Calculated properties

crystal & symmetry & case & theory & remark & result & experimental value \\
\hline
cubic Sr$_4$Cd & Pm$\bar{3}$m & - & DFT (LDA) & without LO-TO splitting & highest zone-center phonon 159 cm⁻¹ & - \\
AgIn5S4Se4 & P-42m & - & DFT-PBEsol & - & shear modulus (Hill average) 14.63 GPa; Young's modulus (Hill average) 37.74 GPa; elastic constant C11 45.25 GPa; elastic constant C12 30.51 GPa; elastic constant C13 21.70 GPa & - \\
orthorhombic CS$_2$ (carbon disulphide) & Cmce & 1.5 GPa & r2SCAN+D3(BJ) & without LO-TO splitting & highest zone-center phonon 1577 cm⁻¹ & CS2 (Cmce) at ambient pressure: highest zone-centre phonon = 1530 cm⁻¹ (ATR infrared) \\
tetragonal CoSn$_2$ (cobalt distannide) & I4/mcm & uniaxially strained by +3% along [110] & CHGNet 0.3.0 (machine-learned potential) & without LO-TO splitting & highest zone-center phonon 127 cm⁻¹ & - \\
In2Ti2O7 & C2/m & -1% biaxial strain in the (001) plane & PBEsol+DMFT & - & largest lasting moment of a d shell in the paramagnet 0.000 μB; largest instantaneous moment of a d shell 1.196 μB & - \\
tetragonal Ba$_3$In$_2$O$_6$ & I4/mmm & shear strain of +4.5% between the [110] and [001] directions & DFT-HSE06 & without LO-TO splitting & highest zone-center phonon 577 cm⁻¹ & - \\
tetragonal BaNa$_2$Y & P4/mmm & - & HSE03 & doubtful: it relaxed to a cell whose proportions differ from the given one's by over 8% & volume 41.4 Å³ per atom & - \\
hexagonal WTe$_2$ (tungsten telluride) & P$\bar{6}$m2 & - & TPSS & doubtful: it includes the strain energy of another functional's geometry & formation energy -0.05 eV per atom & WTe2 (Pmn21): formation enthalpy = -38 kJ/mol (single crystal, 298.15 K, fluorine combustion calorimetry) \\